Relaxed structures from a DFT study of Cr on Si's site in SiC (F-43m)

They can include metastable forms and reference structures, such as a clean host or a free molecule. Learned potentials proposed many of the starting structures, and made any amorphous part.

A periodic cell (C72CrSi71, charge +1, atomic moments summing to 1 μB), relaxed in r2SCAN:
144
Lattice="-8.7134 -6.535 6.535 -8.7134 -6.535 -6.535 8.7134 -6.535 6.535" pbc="T T T"
C -9.833 -7.625 -5.444
Si -6.519 -6.557 -4.341
C -7.623 -7.628 -3.262
C -5.443 -5.45 -3.267
Si -10.89 -8.708 -2.179
Si -6.53 -8.721 -2.171
Si -8.713 -6.535 -2.173
Si -4.354 -6.543 -2.176
C -11.977 -9.799 -1.093
C -7.624 -9.803 -1.088
C -3.271 -9.803 -1.087
C -9.802 -7.623 -1.09
C -5.446 -7.626 -1.087
C -3.268 -5.449 -1.091
Si -10.891 -10.892 -0.003
Si -6.536 -10.892 0.003
Si -2.195 -10.877 0.022
Si -8.714 -8.714 0
Si -4.36 -8.711 0.007
Si -0.001 -8.709 0
Si -6.536 -6.536 0
Si -2.178 -6.536 0
Si -4.36 -4.36 -0.007
Si 0 -4.362 0
Si -2.196 -2.194 -0.022
Cr 0 -0.002 0
C -11.978 -11.982 1.088
C -7.625 -11.979 1.091
C -3.278 -11.976 1.094
C 1.118 -11.981 1.092
C -9.803 -9.803 1.087
C -5.45 -9.799 1.093
C -1.091 -9.798 1.092
C -7.625 -7.624 1.09
C -3.268 -7.622 1.091
C 1.088 -7.625 1.087
C -5.446 -5.445 1.087
C -1.089 -5.446 1.088
C -3.271 -3.268 1.086
C 1.091 -3.272 1.092
Si -10.891 -13.073 2.178
Si -6.536 -13.067 2.177
Si -2.195 -13.048 2.194
Si -13.069 -10.898 2.174
Si -8.719 -10.892 2.177
Si -4.367 -10.883 2.187
Si -0.019 -10.885 2.185
Si -10.897 -8.72 2.171
Si -6.537 -8.708 2.179
Si -2.183 -8.705 2.185
Si 2.176 -8.715 2.173
Si -8.713 -6.535 2.173
Si -4.354 -6.528 2.176
Si 0 -6.535 2.178
Si -2.177 -4.356 2.173
Si 2.183 -4.366 2.185
Si 0.019 -2.186 2.185
C -11.976 -14.164 3.271
C -7.624 -14.157 3.266
C -3.271 -14.156 3.268
C -9.803 -11.983 3.266
C -5.451 -11.977 3.271
C -1.09 -11.978 3.273
C -11.984 -9.807 3.264
C -7.624 -9.797 3.273
C -3.27 -9.799 3.271
C 1.089 -9.809 3.261
C -9.804 -7.628 3.262
C -5.442 -7.621 3.266
C -1.09 -7.622 3.268
C 3.262 -7.628 3.263
C -3.263 -5.442 3.264
C 1.089 -5.449 3.268
C -1.09 -3.262 3.261
C 3.27 -3.272 3.271
Si -10.896 -10.901 4.35
Si -8.733 -8.721 4.349
Si 4.346 -8.722 4.348
Si -6.518 -6.513 4.34
Si -4.347 -4.348 4.348
Si -10.89 -15.25 4.362
Si -6.531 -15.24 4.35
Si -8.714 -13.07 4.356
Si -4.36 -13.063 4.359
Si -6.537 -10.891 4.362
Si -2.182 -10.885 4.364
Si 2.177 -10.898 4.356
Si -4.355 -8.708 4.361
Si -0.005 -8.713 4.357
Si -2.178 -6.532 4.357
Si 2.177 -6.538 4.357
Si 0.005 -4.357 4.357
Si 4.356 -4.363 4.361
C -7.623 -16.333 5.443
C -9.802 -14.16 5.447
C -5.446 -14.157 5.444
C -7.625 -11.98 5.447
C -3.268 -11.98 5.448
C 1.088 -11.982 5.445
C -9.805 -9.807 5.443
C -5.443 -9.803 5.448
C -1.09 -9.802 5.448
C 3.264 -9.806 5.442
C -7.594 -7.625 5.442
C -3.265 -7.623 5.447
C 1.088 -7.627 5.444
C 5.435 -7.629 5.441
C -5.435 -5.441 5.441
C -1.088 -5.443 5.444
C 3.265 -5.447 5.447
Si -6.518 -17.412 6.513
Si -4.354 -15.246 6.528
Si -6.536 -13.07 6.535
Si -2.177 -13.07 6.535
Si -4.353 -10.895 6.542
Si 0 -10.891 6.535
Si -2.178 -8.714 6.538
Si 2.178 -8.713 6.532
Si -4.35 -6.535 6.535
Si 0 -6.535 6.535
Si 4.349 -6.535 6.535
Si -6.518 -8.729 6.557
C -5.443 -16.338 7.621
C -3.268 -14.161 7.622
C -5.445 -11.984 7.625
C -1.088 -11.982 7.625
C -3.264 -9.806 7.628
C 1.09 -9.802 7.622
C -5.436 -7.629 7.629
C -1.088 -7.627 7.626
C 3.265 -7.623 7.623
Si -4.36 -13.077 8.711
Si -2.177 -10.898 8.714
Si 2.183 -10.885 8.705
Si -4.347 -8.722 8.722
Si 0.005 -8.713 8.713
Si 4.356 -8.708 8.709
C -3.271 -11.985 9.801
C 1.091 -11.978 9.797
C -1.089 -9.809 9.809
C 3.27 -9.799 9.799
Si -2.195 -13.092 10.876
Si 0.019 -10.886 10.885
C -1.118 -11.982 11.979

A periodic cell (C36CrSi35, charge +2), relaxed in HSE06:
72
Lattice="0 -4.3567 8.7134 8.7134 0 4.3567 -4.3567 8.7134 0" pbc="T T T"
C 1.07 1.073 1.068
C -1.09 3.273 1.09
Si 2.198 -0.035 2.196
Si -0.038 2.194 2.198
Si -2.18 4.355 2.191
Si 0.002 6.523 2.177
C 1.089 -1.088 3.275
C -1.094 1.09 3.28
C 3.259 1.089 3.258
C 1.088 3.259 3.263
C -1.088 5.445 3.268
C 3.268 5.431 3.264
C 1.086 7.623 3.266
Si 2.164 6.514 4.317
Si 0.003 0.002 4.37
Si 4.348 -0.001 4.355
Si 2.176 2.177 4.359
Si 6.516 2.196 4.394
Si 4.357 4.345 4.36
Si -0.002 4.356 4.353
Si -2.166 6.538 4.359
C 3.269 -1.088 5.446
C 1.086 1.093 5.447
C 5.436 1.089 5.444
C 3.266 3.266 5.442
C -3.267 5.446 5.44
C 5.445 5.438 5.447
C 1.103 5.455 5.442
C 3.294 7.65 5.423
C -1.096 3.269 5.452
Si 0.038 -2.157 6.518
Si 4.368 -2.168 6.527
Si 2.183 0.011 6.529
Si 0.002 2.182 6.537
Si 4.347 2.184 6.54
Si -2.16 4.396 6.52
Si 2.183 4.356 6.531
Si 6.516 0.04 6.553
Si 4.394 6.52 6.553
C 1.089 -1.079 7.623
C 5.454 -1.089 7.621
C -1.1 1.099 7.624
C 3.268 1.088 7.625
C -3.291 3.291 7.65
C 1.092 3.271 7.62
C 5.443 3.266 7.626
C -1.075 5.45 7.623
C 3.269 5.456 7.614
Cr 0.002 -4.352 8.713
Si 2.198 -2.159 8.675
Si 6.541 -2.178 8.714
Si -0.001 0.009 8.715
Si 4.352 0.001 8.71
Si 2.172 2.173 8.702
Si 6.525 2.186 8.724
Si 0.013 4.354 8.712
Si 4.358 4.359 8.705
Si -2.162 2.161 8.751
C 5.458 -3.267 9.809
C 3.267 -1.1 9.801
C 7.622 -1.095 9.814
C 1.09 1.087 9.8
C 5.443 1.094 9.817
C -1.082 3.267 9.802
C 3.267 3.267 9.793
Si 4.359 -2.185 10.891
Si 2.171 -0.011 10.882
Si 6.534 0.001 10.899
Si 4.317 2.158 10.873
Si 2.163 4.318 10.871
C 7.648 -3.29 12.004
C 5.452 -1.101 11.98

A periodic cell (C36CrSi35, charge +1, net moment 1 μB), relaxed in HSE06:
72
Lattice="0 -4.3567 8.7134 8.7134 0 4.3567 -4.3567 8.7134 0" pbc="T T T"
C 1.109 1.081 1.099
C -1.088 3.27 1.09
Si 2.195 -0.021 2.195
Si -0.017 2.185 2.186
Si -2.179 4.356 2.186
Si 0.003 6.525 2.178
C 1.089 -1.092 3.273
C -1.092 1.093 3.274
C 3.271 1.087 3.27
C 1.091 3.263 3.264
C -1.089 5.444 3.268
C 3.27 5.438 3.265
C 1.087 7.619 3.266
Si 2.174 6.523 4.335
Si 0.001 0.002 4.361
Si 4.358 -0.002 4.359
Si -2.181 2.185 4.362
Si 2.179 2.177 4.358
Si 6.527 2.189 4.376
Si 0.001 4.356 4.351
Si 4.357 4.353 4.359
Si -2.173 6.536 4.359
C 3.269 -1.089 5.446
C 1.088 1.09 5.445
C 5.44 1.092 5.446
C -1.088 3.27 5.442
C 3.267 3.268 5.444
C -3.27 5.449 5.442
C 5.446 5.44 5.448
C 1.096 5.452 5.444
C 3.257 7.636 5.455
Si 0.017 -2.167 6.529
Si 4.361 -2.171 6.532
Si 2.181 0.007 6.531
Si 6.521 0.023 6.549
Si 0.001 2.182 6.533
Si 4.351 2.183 6.537
Si -2.166 4.38 6.52
Si 2.179 4.357 6.533
Si 4.376 6.527 6.543
C 1.089 -1.083 7.622
C 5.442 -1.087 7.628
C -1.091 1.092 7.624
C 3.268 1.089 7.623
C -3.251 3.278 7.62
C 1.089 3.269 7.621
C 5.444 3.267 7.626
C 3.266 5.45 7.621
C -1.084 5.451 7.621
Cr 0.002 -4.353 8.714
Si 2.187 -2.166 8.693
Si 6.533 -2.178 8.714
Si 0.001 0.003 8.716
Si 4.351 0.002 8.713
Si -2.17 2.167 8.734
Si 2.176 2.175 8.707
Si 0.001 4.355 8.709
Si 4.359 4.358 8.711
C 5.443 -3.27 9.8
C 3.27 -1.093 9.803
C 7.621 -1.09 9.806
C 1.092 1.086 9.801
C 5.446 1.095 9.811
C -1.084 3.262 9.803
C 3.267 3.264 9.796
Si 4.358 -2.182 10.892
Si 2.178 -0.006 10.887
Si 6.535 0.002 10.896
Si 4.337 2.171 10.885
Si 2.165 4.335 10.875
C 7.608 -3.277 11.971
C 5.447 -1.092 11.981

A periodic cell (C36CrSi35, net moment 2 μB), relaxed in HSE06:
72
Lattice="0 -4.3567 8.7134 8.7134 0 4.3567 -4.3567 8.7134 0" pbc="T T T"
C 1.127 1.126 1.125
C -1.091 3.267 1.091
Si 2.187 -0.004 2.188
Si -0.003 2.185 2.187
Si -2.178 4.355 2.182
Si 2.177 4.356 2.18
Si 0.001 6.532 2.177
C 1.092 -1.092 3.271
C -1.093 1.091 3.268
C 3.275 1.089 3.275
C 1.091 3.272 3.273
C -1.088 5.444 3.266
C 3.266 5.445 3.264
C 1.088 7.621 3.265
Si 0 0.003 4.352
Si 4.363 0 4.359
Si -2.177 2.18 4.359
Si 2.18 2.18 4.358
Si 6.525 2.187 4.36
Si 0.002 4.356 4.355
Si 4.354 4.364 4.358
Si -2.173 6.535 4.357
Si 2.171 6.526 4.353
C 3.27 -1.089 5.446
C 1.091 1.087 5.443
C -1.083 3.265 5.439
C 3.269 3.27 5.445
C -3.264 5.448 5.445
C 1.085 5.442 5.448
C 5.449 5.444 5.45
C 5.444 1.092 5.451
C 3.237 7.591 5.478
Si 0.004 -2.167 6.524
Si 4.358 -2.178 6.535
Si 2.181 0.002 6.533
Si 6.529 0.003 6.541
Si 0.003 2.177 6.533
Si 4.353 2.181 6.537
Si -2.17 4.36 6.526
Si 2.18 4.357 6.535
Si 4.361 6.527 6.545
C 1.093 -1.088 7.621
C 5.438 -1.09 7.628
C -1.08 1.082 7.624
C 3.266 1.09 7.624
C -3.234 3.236 7.593
C 1.088 3.268 7.622
C 5.445 3.265 7.626
C -1.09 5.448 7.621
C 3.268 5.437 7.633
Cr 0.001 -4.353 8.714
Si 2.188 -2.169 8.711
Si 6.534 -2.178 8.712
Si 0.003 -0.005 8.715
Si 4.354 0 8.713
Si -2.169 2.17 8.717
Si 2.176 2.179 8.711
Si -0.003 4.356 8.709
Si 4.36 4.354 8.718
C 5.437 -3.267 9.796
C 3.273 -1.082 9.806
C 7.621 -1.081 9.794
C 1.09 1.087 9.801
C 5.444 1.085 9.796
C -1.088 3.265 9.803
C 3.265 3.264 9.802
Si 4.357 -2.176 10.894
Si 6.535 0.004 10.891
Si 4.354 2.172 10.884
Si 2.17 4.354 10.884
C 7.59 -3.231 11.945
C 5.439 -1.079 11.981

A periodic cell (C36CrSi35, charge -1, net moment 3 μB), relaxed in HSE06:
72
Lattice="0 -4.3567 8.7134 8.7134 0 4.3567 -4.3567 8.7134 0" pbc="T T T"
C 1.174 1.137 1.135
C -1.092 3.263 1.09
Si 2.194 0.006 2.178
Si 0.013 2.173 2.172
Si -2.179 4.359 2.177
Si 2.185 4.36 2.183
Si -0.001 6.534 2.18
C 1.091 -1.087 3.265
C -1.09 1.09 3.261
C 3.28 1.091 3.282
C 1.093 3.276 3.271
C -1.09 5.444 3.269
C 3.265 5.457 3.268
C 1.078 7.622 3.267
Si 0 0.005 4.351
Si 4.357 -0.001 4.364
Si -2.171 2.18 4.354
Si 2.18 2.18 4.356
Si 6.519 2.181 4.354
Si 0.002 4.351 4.354
Si 4.352 4.372 4.356
Si -2.183 6.534 4.356
Si 2.164 6.537 4.363
C 3.265 -1.092 5.449
C 1.092 1.088 5.446
C -1.076 3.264 5.43
C 3.267 3.272 5.446
C -3.268 5.444 5.447
C 1.08 5.434 5.443
C 5.449 5.45 5.444
C 5.434 1.091 5.451
C 3.176 7.578 5.499
Si -0.01 -2.184 6.541
Si 2.174 -0.006 6.539
Si 6.523 -0.002 6.534
Si 0.001 2.178 6.535
Si 4.351 2.178 6.535
Si -2.164 4.351 6.532
Si 2.176 4.358 6.533
Si 0.003 6.533 6.535
Si 4.347 6.542 6.53
C 1.094 -1.1 7.63
C 5.429 -1.086 7.634
C -1.071 1.071 7.627
C 3.262 1.09 7.626
C -3.171 3.219 7.571
C 1.092 3.265 7.625
C 5.444 3.264 7.621
C -1.081 5.446 7.617
C 3.268 5.437 7.631
Si 2.196 -2.185 8.72
Si 6.53 -2.176 8.71
Si 0.007 -0.011 8.717
Si 4.357 0.002 8.716
Si -2.159 2.179 8.708
Si 2.178 2.178 8.719
Si -0.004 4.357 8.706
Si 4.358 4.354 8.718
C 5.433 -3.266 9.788
C 3.278 -1.071 9.805
C 7.624 -1.083 9.791
C 1.091 1.086 9.807
C 5.451 1.086 9.792
C -1.076 3.264 9.804
C 3.267 3.265 9.808
Si 4.356 -2.173 10.892
Si 6.538 0.004 10.892
Si 4.375 2.184 10.895
Si 2.163 4.363 10.892
C 7.535 -3.216 11.936
C 5.433 -1.069 11.981
Cr 4.357 4.354 13.068

A periodic cell (C36CrSi35, charge -2, net moment 4 μB), relaxed in HSE06:
72
Lattice="0 -4.3567 8.7134 8.7134 0 4.3567 -4.3567 8.7134 0" pbc="T T T"
C 1.191 1.181 1.149
C -1.091 3.276 1.094
Si 2.184 0.014 2.163
Si 0.021 2.181 2.161
Si -2.181 4.358 2.178
Si 2.186 4.355 2.182
Si -0.001 6.536 2.181
C 1.093 -1.09 3.258
C -1.083 1.096 3.252
C 3.282 1.09 3.282
C 1.088 3.283 3.278
C -1.093 5.446 3.271
C 3.255 5.446 3.27
C 1.078 7.621 3.271
Si 0.003 0.007 4.338
Si 6.53 2.191 4.347
Si 4.363 0.004 4.363
Si -2.172 2.174 4.352
Si 2.182 2.184 4.35
Si -0.004 4.353 4.358
Si 4.348 4.374 4.357
Si -2.189 6.535 4.359
Si 2.17 6.533 4.37
C 3.267 -1.091 5.446
C 1.095 1.091 5.439
C 5.442 1.096 5.449
C -1.082 3.261 5.431
C 3.264 3.273 5.449
C 1.067 5.427 5.444
C -3.269 5.444 5.455
C 5.447 5.439 5.452
C 3.173 7.531 5.506
Si -0.015 -2.177 6.548
Si 2.177 -0.001 6.535
Si 6.54 -0.011 6.519
Si -0.004 2.171 6.534
Si 4.358 2.182 6.534
Si 2.175 4.363 6.538
Si 0.002 6.53 6.538
Si 4.34 6.536 6.523
Si -2.183 4.337 6.551
C 1.104 -1.091 7.622
C 5.434 -1.087 7.628
C -1.064 1.062 7.628
C 3.265 1.094 7.622
C -3.171 3.168 7.567
C 1.089 3.26 7.624
C 5.444 3.267 7.63
C -1.084 5.441 7.618
C 3.269 5.431 7.644
Cr 0.007 -4.349 8.71
Si 2.19 -2.181 8.721
Si 6.533 -2.175 8.713
Si 0.012 -0.014 8.713
Si 4.364 0.005 8.711
Si -2.173 2.167 8.705
Si 2.18 2.178 8.723
Si -0.008 4.355 8.707
Si 4.353 4.353 8.732
C 5.431 -3.27 9.787
C 3.286 -1.065 9.799
C 7.629 -1.074 9.78
C 1.091 1.084 9.807
C 5.449 1.083 9.783
C -1.081 3.258 9.801
C 3.265 3.259 9.819
Si 4.358 -2.169 10.89
Si 6.537 0.003 10.89
Si 4.375 2.171 10.908
Si 2.173 4.374 10.907
C 7.524 -3.168 11.919
C 5.425 -1.061 11.983

A periodic cell (C36CrSi35, charge -4), relaxed in HSE06 with forces of up to 0.12 eV/Å left:
72
Lattice="0 -4.3567 8.7134 8.7134 0 4.3567 -4.3567 8.7134 0" pbc="T T T"
C 1.143 1.153 1.12
C -1.093 3.268 1.088
Si 0.013 2.164 2.147
Si 2.169 0.018 2.157
Si -2.182 4.354 2.167
Si -0.009 6.534 2.174
C 1.089 -1.096 3.259
C -1.09 1.087 3.253
C 3.272 1.086 3.278
C 1.082 3.273 3.273
C -1.098 5.441 3.264
C 3.253 5.439 3.264
C 1.072 7.621 3.262
Si -0.01 -0.002 4.338
Si 6.545 2.176 4.343
Si 4.354 0.002 4.361
Si 2.172 2.179 4.351
Si -0.012 4.348 4.354
Si 4.345 4.365 4.35
Si -2.189 6.531 4.357
Si 2.164 6.535 4.361
C 3.259 -1.095 5.444
C 1.083 1.08 5.435
C 5.44 1.092 5.441
C -1.093 3.259 5.428
C 3.259 3.267 5.443
C -3.277 5.44 5.446
C 1.066 5.43 5.44
C 5.439 5.437 5.446
C 3.194 7.548 5.497
Si -0.024 -2.183 6.544
Si 2.17 -0.001 6.529
Si 6.54 -0.011 6.513
Si -0.014 2.166 6.524
Si 4.351 2.174 6.526
Si -2.188 4.344 6.543
Si 2.167 4.352 6.531
Si -0.008 6.526 6.531
Si 4.339 6.531 6.53
C 1.094 -1.094 7.616
C 5.425 -1.091 7.621
C -1.081 1.058 7.619
C 3.261 1.086 7.619
C -3.201 3.191 7.57
C 1.075 3.254 7.618
C 5.441 3.261 7.621
C -1.097 5.44 7.616
C 3.261 5.419 7.632
Si 2.169 -2.19 8.728
Si 6.522 -2.186 8.703
Si 0.001 -0.016 8.709
Si 4.354 0 8.709
Si -2.173 2.168 8.704
Si 2.173 2.173 8.714
Si 6.538 2.168 8.705
Si 4.347 4.348 8.72
Si -0.02 4.355 8.702
C 5.423 -3.276 9.779
C 3.277 -1.077 9.798
C 7.617 -1.09 9.773
C 1.085 1.081 9.8
C 5.442 1.082 9.782
C -1.09 3.258 9.8
C 3.257 3.258 9.804
Si 4.349 -2.179 10.884
Si 2.178 -0.005 10.889
Si 6.531 -0.008 10.882
Si 4.358 2.172 10.893
Si 2.171 4.37 10.896
C 7.554 -3.213 11.928
C 5.427 -1.075 11.976
Cr 4.338 4.31 13.044

A periodic cell (C36CrSi35, charge -3, net moment 5 μB), relaxed in HSE06:
72
Lattice="0 -4.3567 8.7134 8.7134 0 4.3567 -4.3567 8.7134 0" pbc="T T T"
Cr 0 0.009 0.001
C -1.086 3.273 1.093
C 1.187 1.183 1.188
Si 2.174 0.015 2.17
Si 0.02 2.173 2.169
Si -2.177 4.358 2.173
Si 2.187 4.359 2.185
Si 0.001 6.542 2.179
C 1.096 -1.089 3.272
C -1.084 1.1 3.265
C 3.287 1.087 3.287
C 1.092 3.291 3.282
C -1.088 5.447 3.267
C 3.259 5.45 3.272
C 1.085 7.625 3.269
Si 0.001 0.01 4.342
Si 2.183 2.185 4.35
Si 6.548 2.177 4.341
Si 4.371 0.004 4.366
Si -2.172 2.173 4.361
Si 0.002 4.358 4.36
Si 4.352 4.373 4.357
Si -2.184 6.535 4.357
Si 2.186 6.548 4.377
C 3.271 -1.092 5.447
C 1.095 1.092 5.441
C -1.077 3.269 5.429
C -3.267 5.444 5.438
C 1.073 5.433 5.448
C 5.45 1.093 5.452
C 3.267 3.272 5.451
C 5.446 5.442 5.453
C 3.176 7.529 5.547
Si -0.015 -2.184 6.537
Si 2.174 -0.005 6.534
Si 6.551 -0.011 6.529
Si -0.008 2.174 6.532
Si 4.363 2.179 6.533
Si -2.195 4.34 6.543
Si 2.179 4.364 6.54
Si 0.001 6.53 6.541
Si 4.342 6.544 6.532
C -3.178 3.17 7.528
C 1.099 -1.094 7.62
C 5.428 -1.087 7.632
C -1.072 1.067 7.628
C 3.264 1.089 7.619
C 1.085 3.26 7.621
C 5.45 3.264 7.628
C -1.093 5.439 7.616
C 3.272 5.426 7.647
Si 2.174 -2.193 8.727
Si 6.532 -2.177 8.713
Si 0.009 -0.012 8.71
Si 4.358 -0.002 8.713
Si -2.19 2.183 8.698
Si 2.179 2.177 8.715
Si 4.354 4.347 8.727
Si -0.015 4.355 8.705
C 5.425 -3.274 9.782
C 3.278 -1.07 9.803
C 7.628 -1.069 9.777
C 1.091 1.085 9.805
C 5.44 1.076 9.782
C -1.086 3.261 9.802
C 3.262 3.254 9.803
Si 4.357 -2.175 10.891
Si 6.534 0.003 10.887
Si 4.371 2.181 10.902
Si 2.185 4.373 10.898
C 7.527 -3.168 11.878
C 5.428 -1.067 11.983

A periodic cell (C36CrSi35, charge -4, net moment 4 μB), relaxed in HSE06:
72
Lattice="0 -4.3567 8.7134 8.7134 0 4.3567 -4.3567 8.7134 0" pbc="T T T"
C -1.082 3.271 1.091
C 1.199 1.186 1.192
Si 2.175 0.012 2.17
Si 0.022 2.167 2.166
Si -2.175 4.356 2.17
Si 2.188 4.363 2.187
Si 0 6.544 2.18
C 1.092 -1.09 3.271
C -1.084 1.095 3.264
C 3.285 1.089 3.288
C 1.093 3.287 3.276
C -1.088 5.445 3.266
C 3.261 5.453 3.272
C 1.078 7.627 3.273
Si -0.003 0.005 4.345
Si 6.545 2.174 4.343
Si 4.36 0.002 4.368
Si -2.171 2.173 4.358
Si 2.18 2.185 4.352
Si 0.003 4.353 4.356
Si 4.352 4.375 4.356
Si -2.188 6.533 4.355
Si 2.183 6.551 4.375
C 1.093 1.087 5.44
C -1.076 3.268 5.426
C 3.267 3.272 5.449
C -3.269 5.44 5.44
C 1.071 5.429 5.443
C 3.265 -1.097 5.45
C 5.442 1.09 5.45
C 5.447 5.444 5.451
C 3.165 7.528 5.545
Si -0.018 -2.191 6.543
Si 2.172 -0.007 6.538
Si 6.547 -0.011 6.524
Si -0.006 2.175 6.531
Si 4.359 2.178 6.534
Si -2.191 4.34 6.546
Si 2.178 4.363 6.538
Si 0.002 6.528 6.541
Si 4.338 6.548 6.524
C -3.165 3.168 7.528
C 1.097 -1.097 7.623
C 5.427 -1.085 7.633
C -1.07 1.067 7.627
C 3.265 1.087 7.621
C 1.089 3.259 7.619
C 5.451 3.264 7.625
C -1.087 5.437 7.619
C 3.272 5.429 7.642
Cr 0.003 -4.345 8.715
Si 2.177 -2.194 8.727
Si 6.529 -2.176 8.711
Si 0.011 -0.008 8.71
Si 4.36 0 8.717
Si -2.185 2.187 8.698
Si 2.182 2.181 8.716
Si 4.354 4.348 8.721
Si -0.007 4.357 8.705
C 5.426 -3.272 9.785
C 3.278 -1.067 9.803
C 7.625 -1.075 9.783
C 1.093 1.089 9.805
C 5.441 1.081 9.783
C -1.08 3.264 9.8
C 3.266 3.258 9.805
Si 4.356 -2.172 10.893
Si 6.534 0.004 10.89
Si 4.376 2.188 10.909
Si 2.182 4.372 10.903
C 7.515 -3.166 11.877
C 5.43 -1.065 11.985

A periodic cell (C36CrSi35, charge +2), relaxed in DD-RSH-CAM:
72
Lattice="0 -4.3567 8.7134 8.7134 0 4.3567 -4.3567 8.7134 0" pbc="T T T"
C 1.07 1.073 1.068
C -1.091 3.275 1.091
Si 2.197 -0.039 2.195
Si -0.042 2.193 2.198
Si -2.181 4.355 2.192
Si 0.002 6.522 2.177
C 1.09 -1.088 3.277
C -1.096 1.09 3.284
C 3.258 1.089 3.257
C 1.087 3.257 3.262
C -1.088 5.444 3.268
C 3.268 5.428 3.263
C 1.084 7.622 3.265
Si 2.165 6.515 4.313
Si 0.002 0.002 4.372
Si 4.348 -0.002 4.354
Si 2.175 2.176 4.359
Si 6.516 2.195 4.398
Si 4.358 4.344 4.361
Si -0.002 4.357 4.353
Si -2.165 6.538 4.359
C 3.27 -1.087 5.447
C 1.086 1.093 5.447
C 5.434 1.09 5.444
C 3.266 3.265 5.442
C -3.267 5.447 5.439
C 5.446 5.437 5.447
C 1.105 5.456 5.44
C 3.295 7.652 5.421
C -1.097 3.269 5.453
Si 0.041 -2.158 6.52
Si 4.37 -2.168 6.526
Si 2.183 0.012 6.529
Si 0.002 2.183 6.537
Si 4.346 2.184 6.54
Si -2.16 4.4 6.521
Si 2.184 4.357 6.53
Si 6.517 0.042 6.552
Si 4.397 6.521 6.552
C 1.089 -1.077 7.623
C 5.456 -1.089 7.621
C -1.101 1.101 7.625
C 3.268 1.088 7.624
C -3.292 3.293 7.65
C 1.092 3.272 7.619
C 5.442 3.266 7.627
C -1.072 5.451 7.622
C 3.269 5.458 7.613
Cr 0.002 -4.351 8.713
Si 2.197 -2.16 8.672
Si 6.542 -2.177 8.714
Si -0.002 0.01 8.715
Si 4.352 0.001 8.709
Si 2.172 2.173 8.701
Si 6.524 2.187 8.726
Si 0.014 4.354 8.712
Si 4.358 4.36 8.704
Si -2.163 2.162 8.754
C 5.461 -3.268 9.81
C 3.267 -1.102 9.801
C 7.621 -1.095 9.817
C 1.09 1.087 9.8
C 5.441 1.094 9.82
C -1.081 3.266 9.802
C 3.266 3.267 9.79
Si 4.359 -2.186 10.89
Si 2.17 -0.012 10.881
Si 6.533 0.001 10.901
Si 4.313 2.159 10.873
Si 2.164 4.315 10.873
C 7.648 -3.291 12.004
C 5.453 -1.104 11.981

A periodic cell (C36CrSi35, charge +1, net moment 1 μB), relaxed in DD-RSH-CAM:
72
Lattice="0 -4.3567 8.7134 8.7134 0 4.3567 -4.3567 8.7134 0" pbc="T T T"
C 1.113 1.09 1.103
C -1.089 3.268 1.089
Si 2.199 -0.022 2.194
Si -0.021 2.187 2.191
Si -2.18 4.356 2.184
Si 0.001 6.526 2.177
C 1.093 -1.089 3.273
C -1.094 1.092 3.277
C 3.27 1.089 3.268
C 1.092 3.263 3.267
C -1.089 5.443 3.266
C 3.268 5.439 3.267
C 1.084 7.62 3.264
Si 2.167 6.524 4.334
Si 0.003 0.001 4.362
Si 4.356 0 4.358
Si -2.184 2.185 4.363
Si 2.18 2.175 4.359
Si 6.519 2.191 4.379
Si -0.001 4.356 4.352
Si 4.355 4.351 4.36
Si -2.171 6.536 4.357
C 3.269 -1.089 5.445
C 1.089 1.089 5.447
C 5.438 1.092 5.45
C -1.087 3.266 5.444
C 3.265 3.268 5.445
C -3.265 5.447 5.441
C 1.096 5.449 5.443
C 5.445 5.443 5.446
C 3.253 7.631 5.456
Si 0.022 -2.167 6.523
Si 4.364 -2.171 6.53
Si 2.181 0.004 6.532
Si 0.003 2.18 6.536
Si 4.348 2.183 6.539
Si -2.161 4.379 6.519
Si 2.181 4.358 6.534
Si 4.38 6.528 6.547
Si 6.519 0.024 6.551
C 1.089 -1.087 7.624
C 5.445 -1.088 7.627
C -1.091 1.09 7.624
C 3.265 1.087 7.624
C -3.249 3.273 7.616
C 1.09 3.269 7.621
C 5.443 3.267 7.625
C -1.079 5.449 7.617
C 3.267 5.452 7.62
Cr 0.001 -4.35 8.713
Si 2.195 -2.167 8.69
Si 6.537 -2.176 8.714
Si 0.002 0.003 8.715
Si 4.352 0.002 8.712
Si -2.165 2.167 8.735
Si 2.174 2.175 8.707
Si 0.005 4.355 8.71
Si 4.358 4.358 8.71
C 5.446 -3.267 9.799
C 3.27 -1.092 9.805
C 7.621 -1.089 9.808
C 1.091 1.085 9.802
C 5.444 1.094 9.812
C -1.082 3.263 9.802
C 3.264 3.266 9.795
Si 4.359 -2.182 10.892
Si 2.176 -0.006 10.888
Si 6.534 0.002 10.897
Si 4.332 2.169 10.881
Si 2.162 4.335 10.874
C 7.603 -3.269 11.967
C 5.445 -1.091 11.981
